* MgPbF6 (R-3): DFT (PBEsol) calculated electronic band gap 3.27 eV
* Ta2Au (Fmmm): r2SCAN meta-GGA a-axis length 3.636 Å, b-axis lattice constant 4.325 Å, lattice parameter c 13.40 Å, crystal density 17.61 g/cm³, mean NN distance 2.825 Å, average distance between Ta and its 12 nearest neighbours 2.937 Å
* MgScPtAu (F-43m): r2SCAN meta-GGA average volume per atom 17.5 Å³/atom
* bismuth niobate (Cmc2_1): SevenNet-l3i5 (machine-learned potential) average volume per atom 14.6 Å³/atom; vs measured: BiNbO4 (P-1): volume = 13.55 Å³/atom (diffraction)